DFT results

compound, space group, system, experimental value, theory, volume per atom [A^3/atom]
Ir3Pd3Ge2Si, #38, -, -, MACE-MPA-0 (machine-learned potential), 15
Sc2ZrAlN, #123, -, -, MS2, 17
HfTe2, #186, -, -, optPBE-vdW, 33
LiI, #164, [1-100] axis strained uniaxially by -1%, unstrained LiI (Fm-3m): volume = 27.00 Å³/atom (diffraction), rev-vdW-DF2, 33
Mg2In3GaO8, R-3m, -3.6% biaxial strain in the (11-20) plane, -, r²SCAN+D4, 12
MgLa2Y, P4/mmm, -, -, OFR2, 32
In2AlAs3, #8, -, -, PBEsol, 22
chalcopyrite ZnSnSb2, -, under biaxial strain of +3.6% in the (001) plane, -, optPBE-vdW, 34